MgF2 (space group P2/m, No. 10) by PBEsol → cell volume per atom 12 Å³/atom [measured: MgF2 (P42/mnm): volume 10.73 Å³/atom (diffraction)]
CuPt2Se6 (space group P-31m, No. 162) by r²SCAN+D4 → cell volume per atom 20 Å³/atom
K18Cd17As18 (space group P-6m2, No. 187), NM calculation by r2SCAN → cell volume per atom 30 Å³/atom
CuHgI3 (space group C2221, No. 20) by r²SCAN+rVV10 → cell volume per atom 34 Å³/atom